[HSE06] NiS2 (Pnnm), (100) surface, 4.5 Å film: electronic density of states near the Fermi level (within about 0.2 eV) = 0.651 states/eV per atom
[PBEsol] Nb2V2C3 (C2/m), (001) surface, 10.0 Å film: electronic density of states near the Fermi level (within about 0.2 eV) = 0.550 states/eV per atom
[HSE06] Al5Cu2Ni2Ru, slab model of the (110) surface, about 8 Å thick (on the ordered crystal's own axes), with Pt for the outermost Al: electronic density of states near the Fermi level (within about 0.2 eV) = 0.388 states/eV per atom
[r2SCAN] CoPd3 (I4/mmm): electronic density of states near the Fermi level (within about 0.2 eV) = 0.971 states/eV per atom, average band velocity magnitude at E_F = 3.353 10⁵ m/s, spin polarisation of the electronic states near the Fermi level = -66.03 %, largest atomic spin magnetic moment = 2.229 μ_B; vs experiment: CoPd3 (alloy, Fm-3m): ordered moment = 2 μB (for Co, neutron diffuse scattering)
[vdW-DF3-opt1] RhSb (Pnma): electronic density of states near the Fermi level (within about 0.2 eV) = 0.430 states/eV per atom
[HISS] Pd5Rh (Cmmm), (010) face, 11.6 Å film: electronic density of states near the Fermi level (within about 0.2 eV) = 0.779 states/eV per atom
[LDA] IrRuO4 (I4_1md), (110) face, 11.2 Å film: electronic density of states near the Fermi level (within about 0.2 eV) = 0.663 states/eV per atom
[HSE06] NiPdSr2As4 (Amm2), (110) face, 7.8 Å film: electronic density of states near the Fermi level (within about 0.2 eV) = 0.351 states/eV per atom
[HSEsol] Al2Ag2Ba (P4/nmm), (100) face, 4.6 Å film: electronic density of states near the Fermi level (within about 0.2 eV) = 0.451 states/eV per atom
[PBEsol] Fe5Rh, (100) film, about 13 Å thick, with Cu for the outermost Fe: electronic density of states near the Fermi level (within about 0.2 eV) = 0.910 states/eV per atom, spin polarisation of the electronic states near the Fermi level = -4.76 %, largest atomic spin magnetic moment = 2.656 μ_B
[LDA] GaLa3O (C2/m): electronic density of states near the Fermi level (within about 0.2 eV) = 0.882 states/eV per atom
[PBEsol] Sc3GeTe2 (Fddd), (001) face, 6.0 Å film: electronic density of states near the Fermi level (within about 0.2 eV) = 0.637 states/eV per atom